PET-OMat-S (machine-learned potential) predicts that zincblende HgS has a shear modulus (Hill average) of 17.30 GPa, a Young's modulus (Hill average) of 46.22 GPa, an elastic constant C11 of 59.61 GPa, an elastic constant C12 of 40.70 GPa, an elastic constant C44 of 25.90 GPa and a Poisson's ratio (Hill average) of 0.336. Experimentally, it has a C11 of 81.3 GPa (β, 300 K), a C12 of 62.2 GPa (β, 300 K) and a C44 of 26.4 GPa (β, 300 K).
HSEsol predicts that a free-standing 2D crystal of Hf3 S8 Sn1 has a calculated smallest direct gap of 0.844 eV.
GGA-PBEsol gives As1 Ga4 N2 P1 (space group I-42m, tetragonal) (under biaxial strain of +1% in the (110) plane) a volume of 16.1 Å³ per atom.
GGA-PBE gives Pb2HfTiO6 (space group P4mm) (at 5 GPa) a change in volume of -4.290 %.
GGA-PBEsol predicts that HfCoIr2Si4 (space group Pm) (+1.5% biaxial strain in the (001) plane) has a calculated band gap of 0.00 eV.
HSE06@PBE gives Al3 B2 Ga1 P6 (space group Cm, monoclinic) (under biaxial strain of -3% in the (100) plane) a calculated band gap of 1.33 eV.
HSE gives tetragonal PbTiO3 (space group P4mm, tetragonal) a calculated smallest direct gap of 3.379 eV.
GFN1-xTB (tight binding) gives wurtzite BN (under biaxial strain of +2% in the (0001) plane) a volume of 6.1 Å³ per atom. In experiments on unstrained BN (F-43m), the volume is 5.91 Å³/atom (diffraction).
GGA-PBEsol predicts that Co1 Mn1 Sn1 (space group P6_3/mmc, hexagonal) has a volume of 14.0 Å³ per atom.
r2SCAN+D3(BJ) predicts that Mo2S3Se (space group P21/m) (-1.2% biaxial strain in the (001) plane) has an energy relative to the unstrained cell of 4.932 meV/atom and a mean in-plane stress, positive in tension of -3.410 GPa.
r²SCAN predicts that Si1 Ta2 V3 (space group P6_3/mmc, hexagonal) (under biaxial strain of +3% in the (0001) plane) has a density of states within about 0.4 eV of the Fermi level of 1.002 states/eV per atom, an energy relative to the unstrained cell of 20.63 meV/atom and a mean in-plane stress, positive in tension of 6.630 GPa.
Stillinger-Weber (force field) predicts that zinc-blende HgSe (space group F-43m) (+0.75% biaxial strain in the (001) plane) (remark: without LO-TO splitting) has a top optical phonon of 216 cm⁻¹. In the lab, unstrained HgSe (F-43m) shows a highest zone-centre phonon of 132 cm⁻¹ (far-infrared reflectivity).
GGA-PBE gives hexagonal YAlO3 an energy relative to the Pm-3m structure of -76.29 meV/atom.
GGA-PBE gives willemite-II Si3N4 (space group I-43d, cubic) (under biaxial strain of +1% in the (001) plane) an energy relative to the unstrained cell of 2.160 meV/atom and a mean in-plane stress, positive in tension of 3.669 GPa.
GGA-PBEsol predicts that Cl6 Hf1 K2 (space group Fm-3m, cubic) has a bulk modulus of 17 GPa.
DFT-LDA gives In2 Sb2 Se3 Te3 (space group Pm, monoclinic) (remark: doubtful: it relaxed to a cell whose proportions differ from the given one's by over 8%) an energy of formation of -0.21 eV per atom.
r2SCAN+rVV10 predicts that Cu1 O2 Zn1 (space group P4mm, tetragonal) has an energy of formation of -0.90 eV per atom.
r²SCAN predicts that FeCoAgPb (space group F-43m) has a mean Fermi velocity of 2.766 10⁵ m/s and a largest spin moment on one atom of 3.115 μB.
GGA-PBEsol predicts that Fe6 Ni1 Pt1 (space group P4/mmm, tetragonal) has a density of states within about 0.2 eV of the Fermi level of 0.989 states/eV per atom, a spin polarisation near the Fermi level of -55.38 % and a largest spin moment on one atom of 2.688 μB.
GGA-PBEsol predicts that Hf1 O4 Zr1 (space group P4/nbm, tetragonal) (remark: doubtful) has a hole mass (harmonic mean over directions) of 2.182 m_e.
DFT-LDA gives Co1 Rh1 (space group P-6m2, hexagonal) a volume of 11.9 Å³ per atom.
PET-OMAD-S+D3(BJ) (machine-learned potential) predicts that cubic perovskite CsCdF3 (space group Pm-3m) (-2.4% biaxial strain in the (001) plane, other dimensions held) has an energy relative to the unstrained cell of 10.92 meV/atom and a mean in-plane stress, positive in tension of -4.485 GPa.
GGA-PBEsol gives a sheet of NiBr2 (+2% uniaxial strain in its plane, at right angles to a shortest lattice vector, other dimensions held) an ionization potential of 5.81 eV.
r2SCAN+rVV10 gives Ta2WMoSe8 (space group Imm2) a volume of 21.6 Å³ per atom.
GGA-PBEsol gives Al1 N4 Sc3 (space group C2/m, monoclinic) a shortest distance from Sc to its first shell of neighbours of 2.186 Å and a longest distance from Sc to its first shell of neighbours of 2.243 Å.
GGA-PBEsol predicts that C5 Hf4 Ta1 (space group R-3m, rhombohedral) has a volume of 12.0 Å³ per atom.
MACE-MPA-0 (machine-learned potential) predicts that α-AlH3 has a volume of 8.9 Å³ per atom. When AlH3 (Pnnm) is measured, the volume is 9.52 Å³/atom (293 K, diffraction).
PET-OMat-S (machine-learned potential) predicts that a sheet of TaS2 has a mean in-plane Young's modulus of the sheet of 84.91 N/m.
SCAN predicts that C2 Ca3 Sn2 Zr3 (space group P-4m2, tetragonal) (under biaxial strain of -0.5% in the (100) plane) has a density of states within about 0.2 eV of the Fermi level of 0.478 states/eV per atom.
MACE-MPA-0 (machine-learned potential) gives Al1 Ga1 In1 P3 (space group P3m1, trigonal) (remark: without LO-TO splitting) a top optical phonon of 423 cm⁻¹.
r²SCAN gives Ba1 O6 Pb1 Zr2 (space group Pmm2, orthorhombic) (under biaxial strain of +1% in the (001) plane) a mean electron mass of 0.74 electron masses.
rVV10 predicts that Al1 B1 Ga1 N3 (space group Amm2, orthorhombic) (remark: doubtful) has a hole mass (harmonic mean over directions) of 1.681 m_e.